tetragonal TiPt6Pd (No. 123) ((001) in-plane biaxial strain of +2%) was studied in DFT (r2SCAN), where its volume equals 15 Å³/atom.
Within DFT (r2SCAN), orthorhombic AlB2PAs2 (No. 44) (+2.4% [010] uniaxial strain) is found to have an energy relative to the unstrained cell of 6.255 meV/atom and a uniaxial stress, positive in tension of 5.271 GPa.
Sc2InYN4 (R-3m) was studied in DFT (PBEsol) (remark: without LO-TO splitting), where its top optical phonon equals 611 cm-1.
Within DFT (LDA), Ir2Rh2Cu (Cm) (at 20 GPa) is found to have a density of states within about 0.2 eV of the Fermi level of 0.873 states/eV per atom.
tetragonal IrCuSn4 (No. 123) was studied in hybrid DFT (HSE06), where its density of states within about 0.2 eV of the Fermi level equals 0.303 states/eV per atom.
trigonal Ti4ZrS5Se5 (No. 156) was studied in DFT (LDA) (remark: doubtful: it includes the strain energy of another functional's geometry), where its energy of formation equals -1.3 eV/atom.
rhombohedral LuAgSeTe (No. 166) was studied in DFT (PBEsol), where its mean electron mass equals 0.40 m_e.
tetragonal germanium(IV) sulfide (GeS2) (No. 136) was studied in SOGGA11, where its volume equals 21 Å³/atom. When GeS2 (I-42d) is measured, the volume is 22.88 Å³/atom (diffraction).
Within HSE06+D3, monoclinic InAlTe3 (No. 11) is found to have a shortest distance from Al to its first shell of neighbours of 2.542 Å and a longest distance from Al to its first shell of neighbours of 2.677 Å.
Within DFT (PBEsol), In2Al2PAs3 (R3m) (+1.12% shear strain between [1-100] and [11-20]) is found to have an energy relative to the unstrained cell of 0.359 meV/atom and a shear stress of 0.415 GPa.
Within DFT (PBEsol), AgZnAsS4 (I-4) is found to have a volume of 21 Å³/atom.
Within DFT (PBEsol), tetragonal ditantalum silicide (Ta2Si) (No. 140) ((001) in-plane biaxial strain of +1.5%) is found to have a volume of 16 Å³/atom.
Within HSEsol, YbNi4Au (F-43m) is found to have a net moment of 0.4 μB/atom.
trigonal ZnLaNi2As2 (No. 164) was studied in BLYP, where its volume equals 18 Å³/atom.
2H-niobium disulphide (under +4.5% shear between [1-100] and [0001]) was studied in rVV10 (remark: without LO-TO splitting), where its top optical phonon equals 386 cm-1. Experimentally, unstrained NbS2 (3-layer polytype, R3m) has a highest zone-centre phonon of 450 cm⁻¹ (Raman spectroscopy).
Within MACE-MPA-0 (machine-learned potential), tetragonal PdIn2 (No. 140) (+1.6% biaxial strain parallel to (100), zero out-of-plane strain) (remark: without LO-TO splitting) is found to have a top optical phonon of 166 cm-1.
Within PET-MAD-S 1.6 (machine-learned potential), tetragonal Si3Ge2Sn (No. 119) (uniaxial strain ∥ [001]: -3.6%, transverse dimensions constant) is found to have a lowest optical phonon at the zone centre (negative if imaginary) of 65.67 cm⁻¹.
orthorhombic copper germanium selenide ((010) in-plane biaxial strain of -1%) was studied in DFT (PBEsol), where its density of states within about 0.2 eV of the Fermi level equals 0.138 states/eV per atom, its energy relative to the unstrained cell equals 1.700 meV/atom and its mean in-plane stress, positive in tension equals -1.306 GPa.
trigonal Ba3SrTa2O9 (No. 164) ((10-10) in-plane biaxial strain of +1.2%) was studied in HISS, where its volume equals 16 Å³/atom. In the lab, unstrained Ba3SrTa2O9 (P63/mmc) shows a volume of 16.34 Å³/atom (diffraction).
Within PET-OMat-S+D3(BJ) (machine-learned potential), monoclinic Cu2ZnSiSSe3 (No. 8) ((001) in-plane biaxial strain of +1.6%) (remark: without LO-TO splitting) is found to have a top optical phonon of 448 cm-1.
Within DFT (r2SCAN), monoclinic Sr2ScIn3O8 (No. 8) is found to have a mean electronic relative permittivity of 4.230 and a long-wavelength refractive index (mean over directions) of 2.057.
tetragonal Cs4TlCl5 (No. 79) (+2.4% [100] uniaxial strain) was studied in DFT (PBEsol), where its energy relative to the unstrained cell equals 1.440 meV/atom and its uniaxial stress, positive in tension equals 0.487 GPa.
Within DFT (PBEsol), Ti2Hf2CN3 (Imm2) is found to have an elastic Debye temperature of 652.9 K.
trigonal InAl5As6 (No. 156) was studied in DFT (LDA) (remark: doubtful: it includes the strain energy of another functional's geometry), where its energy of formation equals -0.4 eV/atom.